Task: estimate the r2SCAN+U result for PbV₆O₁₁ (space group Cc).
Answer: hole effective mass at 2 degrees from the direction perpendicular to the bc plane 4.5 m₀, m_h* (∥ b) 15 m₀ and hole effective mass at 2° from the c axis 25 m₀

Q: What does r2SCAN+rVV10 give for C₁₆H₂₄Br₂N₄O₂S₂ (space group P1̄)?
A: The S quadrupolar coupling constant C_Q (absolute value) is 31.2 MHz, the highest nuclear quadrupole resonance frequency of sulfur is 16.9 MHz, the V_zz(Br) is -3.85 ×10²¹ V/m², the Br quadrupolar asymmetry parameter η_Q is 0.75, the Br quadrupolar coupling constant C_Q (absolute value) is 28.8 MHz and the highest nuclear quadrupole resonance frequency of bromine is 15.7 MHz.

Task: estimate the r2SCAN result for Ta₉O₂₁(PO₄) (space group I4̄).
Answer: V_zz(P) 1.99 ×10²¹ V/m² and P quadrupolar asymmetry parameter η_Q 0.00

Task: estimate the r2SCAN+SOC result for NaScGe₂O₆ (space group C2/c).
Answer: spin splitting of the valence band 0.00 meV, valence-band spin-splitting constant 0.00 eV Å, spin-orbit-induced spin splitting in the conduction band 0.00 meV and CB spin-splitting coefficient α 0.00 eV Å

Task: estimate the HSE06 result for Rb₂LiCuCl₆ (space group Fm3̄m).
Answer: calculated electronic band gap 1.25 eV

Q: What does r2SCAN+U give for LiNiPO₄ (space group Cmcm)?
A: The modulus of rigidity (G) is 72.0 GPa, the E is 183 GPa, the Poisson's ratio ν is 0.27, the mass per unit volume is 3.99 g/cm³, the bulk modulus B is 134 GPa and the universal anisotropy factor A_U is 0.18.
In experiments on LiNiPO4 (Pnma), the bulk modulus is 94 GPa (powder, synchrotron XRD in a diamond anvil cell to 39.7 GPa).

Task: estimate the r2SCAN result for Au₄In₂BiSb (space group I4/mmm) (remark: metallic, and in good metals electrons carry most of the heat).
Answer: bulk modulus divided by modulus of rigidity 6.66, longitudinal wave velocity 2.80 km/s, transverse speed of sound 0.99 km/s, average sound velocity 1.12 km/s, Debye temperature θ_D 116 K and κ_L,min 0.32 W m⁻¹ K⁻¹

Q: What does r2SCAN+rVV10 give for Ni₂RhSe₆ (space group C2/m)?
A: The V_zz(Ni) is 1.06 ×10²¹ V/m², the Ni quadrupolar asymmetry parameter η_Q is 0.27, the Ni quadrupolar coupling constant C_Q (absolute value) is 4.17 MHz, the highest nuclear quadrupole resonance frequency of nickel is 2.11 MHz, the V_zz(Rh) is 3.82 ×10²¹ V/m² and the Rh quadrupolar asymmetry parameter η_Q is 0.16.

Task: estimate the r2SCAN+rVV10 result for Li₂SrCaCl₆ (space group R3).
Answer: V_zz(Sr) 3.07 ×10²¹ V/m², Sr quadrupolar asymmetry parameter η_Q 0.00, Sr quadrupolar coupling constant C_Q (absolute value) 22.6 MHz, highest nuclear quadrupole resonance frequency of strontium 3.77 MHz, V_zz(Ca) 0.81 ×10²¹ V/m² and Ca quadrupolar asymmetry parameter η_Q 0.00

Q: What does r2SCAN give for Ce₃Pb₅Sn₂ (space group Cmmm)?
A: The plasma energy is 3.26 eV, the v_F,rms is 4.58 ×10⁵ m/s, the bulk resistivity × electron mean free path is 23.3 ×10⁻¹⁶ Ω m², the lowest plasma frequency ω_p is 2.72 eV, the Drude plasma energy (maximum over directions) is 3.71 eV and the ρλ along the most favorable axis is 19.0 ×10⁻¹⁶ Ω m².

Q: What does r2SCAN give for Sc₅AsSe₄ (space group Immm)?
A: The bulk modulus B is 88 GPa.

Q: What does r2SCAN+rVV10 give for Tl₂UZr₂Se₆ (space group C2/m)?
A: The maximum ρλ over the transport axes is 251 ×10⁻¹⁶ Ω m² and the spin polarization of the current is 60 %.

Q: What does r2SCAN give for YPdPt₂ (space group P4/mmm)?
A: The density of electronic states at ε_F is 0.61 per eV per atom.

Task: estimate the HSE06 result for Li2TlSb (space group Fm-3m).
Answer: calculated electronic band gap 0.51 eV

Task: estimate the r2SCAN+rVV10 shifted to the HSE06 gap result for C₁₂H₉ClN₂O₂Ru (space group P1̄).
Answer: long-wavelength refractive index 1.91, optical dielectric constant 3.64, optical constant n at 589 nm 1.98, optical birefringence (λ → ∞) 0.456, Δn at 589 nm 0.531 and Abbe number 16

Q: What does r2SCAN give for La₃Cu₂In₇ (space group R3̄m)?
A: The enthalpy of formation is -0.49 eV/atom.